LaYPS (R3m), (11-20) surface, 10.1 Å film by LDA (remark: doubtful: it includes the strain energy of another functional's geometry) -> surface formation energy 1.39 J m⁻²
IrNbMg$_2$ (F-43m) by PBEsol -> polycrystalline shear modulus in the Voigt-Reuss-Hill approximation 66.50 GPa, Young's modulus (Voigt–Reuss–Hill average) 173.1 GPa, C$_{11}$ 197.4 GPa, C$_{12}$ 119.1 GPa, C$_{44}$ 94.83 GPa
YHBr2 (R3m), neutral H interstitial, 28-atom cell by SCAN+rVV10 -> calculated maximum gap around the Fermi energy 3.982 eV, calculated energy gap between occupied and unoccupied states 0.000 eV
Al$_3$Ga$_3$P$_4$Sb$_2$ (Cm), neutral vacancy on the Al sublattice (site 3 of 3), pure-element reservoirs, 36-atom supercell by PET-OMat-S (machine-learned potential) -> defect formation energy 2.49 eV
Ga$_4$Au$_2$YCa (Amm2), neutral vacancy on the Ga sublattice (site 1 of 2), supercell of 32 atoms by BEEF-vdW -> density of electronic states g(E) within roughly 0.4 eV on either side of the Fermi level 0.357 states/eV per atom
Al$_3$GaPd$_4$ (R3), neutral antisite Ga on the Pd sublattice (13-fold site), supercell of 32 atoms by PBEsol -> density of electronic states g(E) within roughly 0.4 eV on either side of the Fermi level 0.179 states/eV per atom
Rh$_6$HfSiP$_3$ (P-6), neutral vacancy on the Rh sublattice (11-fold site), pure-element reservoirs, 33-atom supercell by PBEsol -> defect formation energy 1.65 eV
KCuO$_2$ (potassium cuprate(III)) (Cmcm), (100) surface plane, film thickness 8.9 Å by r2SCAN -> surface formation energy 0.28 J m⁻²
Ca$_3$SrSe$_4$ (Imma) by PET-OMat-S (machine-learned potential) -> volume 27.8 Å³/atom
AlGaCu$_2$Te$_4$ (I-42m) by PBEsol -> calculated maximum gap around the Fermi energy 0.212 eV, calculated energy gap between occupied and unoccupied states 0.212 eV; vs experiment: AlGaCu2Te4 (alloy, I-42d): band gap = 1.45 eV (nanostructure)
HfNb7C6Si2 (P3m1) by r2SCAN+SOC -> E$_{form}$ -0.70 eV atom⁻¹
Cd$_2$MgTe$_3$ (Cc), Cd-site Ga (site 2 of 2), 1/12 substitution by r2SCAN -> calculated maximum gap around the Fermi energy 1.382 eV, calculated energy gap between occupied and unoccupied states 0.000 eV
Cd$_4$SrBa (F-43m) by AM05 (remark: doubtful: it includes the strain energy of another functional's geometry) -> E$_{form}$ -0.28 eV atom⁻¹
InAgTi (C2/m) by PET-OMat-S (machine-learned potential) -> lowest optical phonon frequency at Γ (imaginary shown as negative) 64.76 cm⁻¹
NiCrSrP$_2$ (I-4m2) by r2SCAN -> lowest optical phonon frequency at Γ (imaginary shown as negative) 106.5 cm⁻¹
Zn$_4$S$_3$Te (Cm), S-site As (site 5 of 6), 1/12 substitution by r2SCAN (remark: doubtful) -> total spin magnetic moment of the cell 0.341 Bohr magnetons, highest spin magnetic moment among all atomic sites 0.103 Bohr magnetons
CsKNa2Te2 (P4mm) by DD-r2SCANH -> calculated maximum gap around the Fermi energy 3.506 eV, calculated energy gap between occupied and unoccupied states 3.506 eV
Sn$_4$Pb$_2$Se$_5$Te (P3m1) by r2SCAN -> lattice constant a 4.321 Å, unit-cell parameter c 21.66 Å
Cs$_2$AsPS$_6$ (Imm2) by WC -> polycrystalline shear modulus in the Voigt-Reuss-Hill approximation 6.43 GPa, max. Γ phonon freq. (computed cell) 646.0 cm⁻¹
Zn$_2$HgCdTe$_4$ (Pm) by r2SCAN -> lattice constant a 7.395 Å, unit cell dimension b 4.463 Å, unit-cell parameter c 7.725 Å
rhombohedral barium bismuth oxide by HSE06 -> lattice constant a 6.175 Å, unit-cell parameter c 14.93 Å, mass density 7.969 g/cm3, mean nearest-neighbour (NN) spacing 2.249 Å, minimum nearest-neighbour distance 2.108 Å; vs experiment: a = 6.173, c = 15.015 Å (diffraction); BaBiO3 (orthorhombic): density = 7.88 g/cm³
2H-tantalum(IV) selenide (P6$_3$/mmc), Se-site Sn, 1/16 substitution by rVV10 -> ΔE$_{sub}$ 2.04 eV
GaAuLa$_6$ (C2/m) by r2SCAN -> density of electronic states g(E) within roughly 0.4 eV on either side of the Fermi level 0.962 states/eV per atom
MgNa$_2$H$_4$S$_2$O$_8$ (P-1) by r2SCAN+D3(BJ) (remark: doubtful: two programs disagree under rev-vdW-DF2) -> unit-cell parameter c 7.231 Å
AlCuZr (P-6m2), (11-20) surface plane, film thickness 4.2 Å by PBEsol -> E$_{vac}$ − E$_F$ 4.25 eV
ReKCl$_4$F$_2$ (I4/mmm) by r2SCAN -> E$_{form}$ -1.59 eV atom⁻¹
W2Mo8Cr (C2/m) by LDA -> density of electronic states g(E) within roughly 0.4 eV on either side of the Fermi level 0.679 states/eV per atom
Ni$_2$ScP$_2$ (P-3m1), Sc-site Zr, 1/6 substitution by r2SCAN -> ΔE$_{sub}$ -0.07 eV
Zn$_2$Ag$_2$Ba (I4/mmm), Zn-site Hg, 1/10 substitution by HSE06 -> ΔE$_{sub}$ -0.41 eV
AgAu3Cu2Sn2 (Pm), neutral Sn vacancy (8-fold site), 32-atom cell by PBEsol -> density of electronic states g(E) within roughly 0.4 eV on either side of the Fermi level 0.344 states/eV per atom
PdAg$_2$F$_4$ (P2$_1$/c), (010) surface plane, film thickness 4.4 Å by r2SCAN -> EA 5.06 eV
Sr$_3$RaS$_4$ (Cmmm), neutral native Sr interstitial, pure-element reservoirs, 32-atom supercell by HSE06 (remark: doubtful: it includes the strain energy of another functional's geometry) -> defect formation energy 4.48 eV